First-principles data

Formula, Space group, Case, Method, Result, expt.
orthorhombic GeSe, -, -, rev-vdW-DF2, unit-cell edge length a 11.07 angstrom; lattice constant b 3.898 angstrom; c-axis lattice parameter 4.373 angstrom; mass density 5.334 g/cm³; mean nearest-neighbour (NN) spacing 2.585 angstrom; mean spacing of neighbouring layers 5.537 angstrom, "a = 10.82, c = 4.403 Å (orthorhombic black-phosphorus-like, Pnma setting, X-ray diffraction, on the paper's own axes), density = 5.52 g/cm³ (orthorhombic)"
Zn₄S₃Se, P3m1, "neutral vacancy on the S sublattice (site 3 of 3), 32-atom cell, from the pure elements", LDA, formation energy E_f 4.56 eV, -